Computed values

PBE+D3(BJ) run on HAlO2 in Cmc21 finished: energy difference ΔE with respect to the Pnma phase = 9.01 meV/atom
DFT (PBE) run on olivine MnLiPO₄, +2.4% (001) biaxial strain (remark: doubtful) finished: average electron effective mass = 2.46 m0
DFT (PBE) run on Hf₅SiN₈ in I-4, no. 82, at 2 gigapascals finished: mean atomic volume = 13 Å³ per atom
WC run on Ta4Nb4As3P5 in Pm finished: density of electronic states g(E) within roughly 0.4 eV on either side of the Fermi level = 0.237 states/eV per atom
DFT (PBEsol) run on InSc₂GaN₄ in P4/mmm, no. 123 finished: heat of formation = -0.9 eV atom⁻¹
DFT (PBE) run on WTiN₂ in R-3m, no. 166, using the TiNbN₂ cell parameters (remark: without LO-TO splitting) finished: ω_max(Γ) = 525 cm⁻¹
DFT (LDA) run on SnSi₂Ge₃ in I-4m2, no. 119 (remark: doubtful: the gap is so narrow that the bands may be inverted) finished: average electron effective mass = 0.16 m0
PET-MAD-S 1.6 (machine-learned potential) run on AlCuSSe in R3m, no. 160 finished: single-crystal elastic constant C44 = 20.26 GPa
revTPSS run on hexagonal CdSe finished: calculated band gap = 0.8 eV [experimental value: band gap = 1.7 eV (300 K)]
WC run on NiIrGeSi in P4mm, no. 99 finished: density of electronic states g(E) within roughly 0.2 eV on either side of the Fermi level = 0.391 states/eV per atom, mean carrier speed at the Fermi energy = 4.806 10⁵ m/s
PET-OMAD-S (machine-learned potential) run on Au₅Ba in P6/mmm, no. 191 finished: mean atomic volume = 21 Å³ per atom [experimental value: volume = 21.23 Å³/atom (diffraction)]
GLLB-SC run on GeSi₅N₈ in Pm, no. 6 finished: calculated smallest direct gap = 6.226 eV
PBE+D3(BJ) run on ZrHf₃S₆Se₂ in Pm, no. 6, +1.5% (001) biaxial strain finished: longest Zr–X distance (X = first-shell neighbor) = 2.696 Å, strain perpendicular to the (001) plane = -0.622 %
DFT (LDA) run on HgGe2SnTe5 in P3m1 (remark: doubtful: it includes the strain energy of another functional's geometry) finished: heat of formation = -0.1 eV atom⁻¹
DFT (PBEsol) run on TaC in P63/mmc, at 10 GPa finished: density of electronic states g(E) within roughly 0.2 eV on either side of the Fermi level = 0.436 states/eV per atom
SevenNet-l3i5 (machine-learned potential) run on RuCo2Ni2Si10 in R-3m finished: bulk modulus B = 170 GPa